Formula, Symmetry, System, Functional, Remark, Result, observed
Na4PbO3, "Cc, No. 9", -, MACE-MPA-0 (machine-learned potential), without LO-TO splitting, highest-frequency Γ mode without LO–TO splitting 504 1/cm, -
Bi4O4TeSe, "Cmmm, No. 65", -, DFT (PBEsol), -, volume per atom 19 Å³ per atom, -
NaCuGa2O4, "P-6m2, No. 187", -, DFT (PBEsol), -, volume per atom 12 Å³ per atom, -
NaPdCdGa2, P4/nmm, on the lattice of SrPdCdGa2, rSCAN, "doubtful: the k-mesh, or the interpolation on it, may be too coarse", density of states N(E) averaged over approximately EF ± 0.2 eV 0.394 states/eV per atom, -
GaYN2, "P-4m2, No. 115", -, DFT (PBE), -, crystallographic density Dx 5.182 g/cc; avg. NN distance rNN 2.091 angstrom; lattice constant a 3.500 angstrom; length of lattice vector c 4.883 angstrom; ⟨d⟩ from the Y site to its 4 NNs 2.232 angstrom, -
silicon dioxide, "Ima2, No. 46", -, DFT (PBEsol), -, lattice constant a 9.853 angstrom; length of lattice vector b 8.622 angstrom; length of lattice vector c 5.144 angstrom; crystallographic density Dx 1.827 g/cc; avg. NN distance rNN 1.616 angstrom; minimum first-shell coordination distance d_min of O 1.609 angstrom, "SiO2 (amorphous, fused quartz glass): density 2.2 g/cm³ (293 K)"
ordered Mg0.75Zn0.25S0.75Se0.25, "Pmm2, No. 25", -, DFT (PBEsol), without LO-TO splitting, highest-frequency Γ mode without LO–TO splitting 354 1/cm, -
Nowotny–Juza lithium zinc nitride, -, -, vdW-DF-C09, -, volume per atom 10 Å³ per atom, volume 9.67 Å³/atom (diffraction)
SrAg2Sn2, "I4/mmm, No. 139", -, PET-OMAD-S (machine-learned potential), -, volume per atom 25 Å³ per atom, volume 25.58 Å³/atom (diffraction)
Heusler Ni2MnIn, -, -2.4% biaxial strain in the (001) plane, PET-OMat-S (machine-learned potential), -, E(ε) − E(0) -0.727 meV atom⁻¹; mean biaxial stress (tension positive) 0.239 GPa, -
BaAl2SnO6, R32, at 4.5 GPa, DFT (PBE), doubtful, directional harmonic mean hole mass ⟨1/mh*⟩⁻¹ 1.197 m₀, -
CoNbAl6, "C2/m, No. 12", -, DFT-LDA, -, volume per atom 14 Å³ per atom, -